DFT-PBEsol gives InGa4AlP6 (Pmm2) (+3% uniaxial strain along [001]) a volume of 21.2 Å³ per atom.
optPBE-vdW predicts that Cs2La2SSe3 (P3m1) has a volume of 35.7 Å³ per atom.
PET-OMat-S (machine-learned potential) predicts that V2Sb (I4/mmm) has a volume of 15.9 Å³ per atom.
HSE06+D3 predicts that GaS (R-3m) (under 4 GPa pressure) has a volume of 19.7 Å³ per atom. Experimentally, GaS (P63/mmc) at ambient pressure has a volume of 21.57 Å³/atom (diffraction).
PET-OMat-S (machine-learned potential) gives Os4Pt5 (I4/mmm) a volume of 15.1 Å³ per atom.
PET-MAD-S 1.6 (machine-learned potential) predicts that Cu2SiTe3 (Cc) has a volume of 26.1 Å³ per atom.
DFT-PBEsol predicts that Zr4Ni5Au3Sn4 (P-43m) has a volume of 16.8 Å³ per atom.
SCAN gives half-Heusler YNiSb (biaxial ε∥ = -1.6%, (001) plane) a volume of 20.2 Å³ per atom. When unstrained YNiSb (F-43m) is measured, the volume is 20.96 Å³/atom (diffraction).